Computed values

Q: What does r2SCAN meta-GGA give for Cu2ZnGeTe4 [I-4] (-0.5% biaxial strain in the (110) plane)?
A: The elastic strain energy is 0.452 meV atom⁻¹ and the ⟨σ∥⟩ (tension positive) is -0.536 GPa.

Q: What does EAM (force field) give for NiPt [R-3m, no. 166]?
A: The wavenumber of the lowest-lying optical phonon at the Brillouin zone centre (negative if imaginary) is 109.2 cm⁻¹.

Q: What does r2SCAN meta-GGA give for In2Ga2AsP2Sb [P2, no. 3] (under biaxial strain of -2% in the (100) plane)?
A: The wavenumber of the lowest-lying optical phonon at the Brillouin zone centre (negative if imaginary) is 56.09 cm⁻¹.

Task: estimate the OFR2 result for niobium dioxide [Pa-3, no. 205].
Answer: enthalpy of formation -2.46 eV/atom
In experiments on NbO2 (I41/a), the formation enthalpy is -794.24 kJ/mol.

Q: What does DFT (PBEsol) give for K2NiF4-type C2S [I4/mmm, no. 139] (under biaxial strain of +3% in the (100) plane)?
A: The volume is 11.0 Å3/atom.
Measurements on unstrained Ca2SiO4 (P21/c) find a volume of 12.33 Å³/atom (diffraction).

Task: estimate the PET-MAD-S 1.6 (machine-learned potential) result for Ti6PdCd [Pm-3, no. 200].
Answer: volume 16.8 Å3/atom

Task: estimate the PET-OMat-S (machine-learned potential) result for ordered Mg0.5Zn0.5Hf2 [P4/mmm, no. 123].
Answer: volume 21.4 Å3/atom

Task: estimate the DFT (PBEsol) result for LaSeO3H [P2_1/m, no. 11].
Answer: enthalpy of formation -1.56 eV/atom

Task: estimate the DFT (PBEsol) result for Ni3Pd [I4/mmm, no. 139] (lattice fixed to that of Pt3Pd) (remark: without LO-TO splitting).
Answer: highest optical phonon frequency at Γ 126 cm⁻¹

Task: estimate the PET-OMAD-S+D3(BJ) (machine-learned potential) result for C3IN [P21/m] (remark: without LO-TO splitting).
Answer: highest optical phonon frequency at Γ 2255 cm⁻¹

Task: estimate the r2SCAN meta-GGA result for W2IrRu [I4/mmm].
Answer: volume 14.8 Å3/atom

Q: What does DD-r²SCANH give for K3NaC4N4 [Fmm2]?
A: The calculated bandgap energy is 9.97 eV.

Task: estimate the PET-MAD-S 1.6 (machine-learned potential) result for GaAl3As3Sb [P3m1, no. 156] (under biaxial strain of -1.2% in the (0001) plane) (remark: without LO-TO splitting).
Answer: highest optical phonon frequency at Γ 379 cm⁻¹

Task: estimate the r2SCAN meta-GGA result for In2Al5Sb4As3 [R3m, no. 160] (at 3 gigapascals) (remark: without LO-TO splitting).
Answer: highest optical phonon frequency at Γ 387 cm⁻¹

Q: What does DFT-LDA give for TiVGe2Si2 [C2, no. 5] (remark: doubtful: it includes the strain energy of another functional's geometry)?
A: The enthalpy of formation is -0.46 eV/atom.

Task: estimate the HSE06 hybrid DFT result for Ti4Ru3Ag [Pmmm] (on the lattice of Ti4Ru3Cu).
Answer: calculated bandgap energy 0.00 eV

Q: What does DFT-LDA give for ZrPtS3Te [P3m1, no. 156] (remark: doubtful: it includes the strain energy of another functional's geometry)?
A: The enthalpy of formation is -0.88 eV/atom.

Q: What does optB86b-vdW give for InFeVBr6 [P312] (remark: not the ground state)?
A: The calculated bandgap energy is 0.00 eV.

Q: What does DFT (PBEsol) give for KRbAuBr3I [Pm, no. 6]?
A: The Debye temperature from elastic wave velocities is 116.0 K.

Task: estimate the DFT (PBEsol) result for CsRb2MgI5 [Immm, no. 71].
Answer: volume 44.9 Å3/atom

Q: What does DFT (PBEsol) give for NbNi2 [Immm, no. 71]?
A: The volume is 12.6 Å3/atom.

Q: What does r2SCAN meta-GGA give for yttrium sesquiselenide [C2/m, no. 12]?
A: The volume is 28.9 Å3/atom.

Q: What does r2SCAN meta-GGA give for MoIrPt [I4mm, no. 107] (remark: doubtful)?
A: The ab-plane electron-phonon resistivity at 300 K is 9.881 μΩ cm, the phonon contribution to the c-axis resistivity at 300 K is 41.01 μΩ cm, the electron-phonon coupling strength λ is 0.507 and the electronic mean free path ℓ at 300 K is 6.720 nm.

Q: What does DFT (PBEsol) give for TiRh2In [P4/mmm]?
A: The wavenumber of the lowest-lying optical phonon at the Brillouin zone centre (negative if imaginary) is 122.5 cm⁻¹.